Calculated properties

We ran PBEsol on FePd$_{2}$PtNi$_{4}$ (space group #47) (with the lattice vectors of FeCo$_{2}$PtNi$_{4}$) and found that its bulk modulus is 347 GPa. We ran SevenNet-0 (machine-learned potential) on MgZrRhIn (space group #216) and found that its bulk modulus is 124 GPa. We ran PBEsol on SnSb$_{3}$ (space group #139) and found that its bulk modulus is 62 GPa. We ran PBEsol on CdZn5S5Se (space group P3m1) and found that its bulk modulus is 72 GPa. We ran PBEsol on SrLa2PbO6 (space group R-3) and found that its bulk modulus is 83 GPa. When Mo3InC2 (space group P63/mmc) is calculated with PBEsol, the bulk modulus is 220 GPa. When SrTiB$_{4}$ (space group #191) is calculated with MACE-MPA-0 (machine-learned potential), the bulk modulus is 174 GPa. When Nb$_{3}$SnTe$_{6}$ (space group #182) is calculated with MACE-MPA-0 (machine-learned potential), the bulk modulus is 34 GPa. When KAsN$_{2}$ (space group #227) is calculated with PET-OMAD-S (machine-learned potential), the bulk modulus is 88 GPa. We ran HSE06 on ordered Sc$_{0.2}$In$_{0.6}$Al$_{0.2}$N (space group #44) and found that its bulk modulus is 156 GPa. When ScFe$_{5}$ (space group #191) is calculated with MACE-MPA-0 (machine-learned potential), the bulk modulus is 124 GPa. We ran PBEsol on BaSr2O3 (space group C2/m) and found that its bulk modulus is 87 GPa. We ran r²SCAN on Na$_{2}$TiN$_{2}$ (space group #164) and found that its bulk modulus is 45 GPa. When Mg$_{4}$CdZnS$_{6}$ (space group #10) is calculated with SevenNet-l3i5 (machine-learned potential), the bulk modulus is 73 GPa. When Co$_{2}$AlGe (space group #225) is calculated with BEEF-vdW, the bulk modulus is 169 GPa. When CaLaAgSSe$_{2}$ (space group #63) is calculated with PET-MAD-S 1.6 (machine-learned potential), the bulk modulus is 50 GPa. When SnTiBr$_{6}$ (space group #12) is calculated with PET-OMat-S+D3(BJ) (machine-learned potential), the bulk modulus is 18 GPa. When Sc$_{4}$Sb$_{2}$PSe (space group #123) is calculated with PET-OMat-S (machine-learned potential), the bulk modulus is 75 GPa. We ran r²SCAN on rock-salt InAs (space group Fm-3m) and found that its bulk modulus is 72 GPa. When it is measured, the bulk modulus is 40.6 GPa (6-coordinate, high-pressure phase). We ran rigid-ion Morse (force field) on Mg2GeO4 (space group Cmc21) and found that its bulk modulus is 174 GPa. In experiments on Mg2GeO4 (Pnma), the bulk modulus is 124.6 GPa (powder, synchrotron XRD in a diamond-anvil cell). We ran PET-OMat-S (machine-learned potential) on VZn$_{5}$Ag$_{2}$ (space group #139) and found that its bulk modulus is 93 GPa. We ran LDA on Ba$_{2}$CaSb$_{2}$ (space group #164) and found that its bulk modulus is 32 GPa. When C$_{10}$H$_{4}$F$_{2}$O$_{2}$Se (space group #62) is calculated with rVV10, the bulk modulus is 15 GPa. We ran HSE12 on MnHfSb$_{2}$ (space group #164) and found that its bulk modulus is 65 GPa.